Calculated properties

r2SCAN gives Na2CdGeSe3Te in Cm (on the lattice of Ag2CdGeSe3Te) a calculated smallest direct gap of 1.322 eV.
r2SCAN gives rhombohedral Ag<sub>3</sub>AuSe<sub>2</sub> in R32 a calculated smallest direct gap of 0.689 eV. As measured, Ag3AuSe2 (I4132) has a band gap of 0.9 eV (powder, diffuse reflectance).
r2SCAN+D3(BJ) predicts that monoclinic C<sub>4</sub>H<sub>5</sub>F<sub>2</sub>NO<sub>2</sub> in P2<sub>1</sub>/c (under an applied pressure of 3 GPa) has a calculated smallest direct gap of 6.103 eV.
LDA predicts that Si2CO6 in C222 has a calculated smallest direct gap of 6.001 eV.
PBEsol predicts that tetragonal AlCuMg<sub>2</sub>S<sub>4</sub> in I-42m has a calculated smallest direct gap of 2.072 eV.
B1WC gives tetragonal BaCrO<sub>4</sub> in I4<sub>1</sub>/a a calculated smallest direct gap of 4.122 eV. In the lab, BaCrO4 (Pnma) shows an optical gap of 2.63 eV (at an unstated temperature).
HSE06 gives monoclinic BaBiCuS<sub>3</sub> in P2<sub>1</sub>/m (ε_[010] = -0.75%, uniaxial) a calculated smallest direct gap of 1.931 eV.
vdW-DF2 predicts that orthorhombic Ag<sub>2</sub>SSe<sub>2</sub>Si in Cmc2<sub>1</sub> has a calculated smallest direct gap of 0.716 eV.
r2SCAN+rVV10 predicts that rhombohedral Ag<sub>2</sub>Br<sub>6</sub>Ti in R-3 has a calculated smallest direct gap of 1.162 eV.
GW (G0W0 from PBE) predicts that rhombohedral ordered In<sub>0.5</sub>Al<sub>0.5</sub>Sb in R3m has a calculated smallest direct gap of 0.989 eV.
r2SCANh predicts that rhombohedral F<sub>6</sub>PbSr in R-3 has a calculated smallest direct gap of 5.571 eV.
r2SCAN+D3(BJ) predicts that 21H-CSi (biaxial ε<sub>∥</sub> = -1%, (0001) plane) has a calculated smallest direct gap of 3.130 eV. Measurements on unstrained CSi (cubic, F-43m) find a smallest direct gap of 6.0 eV (300 K).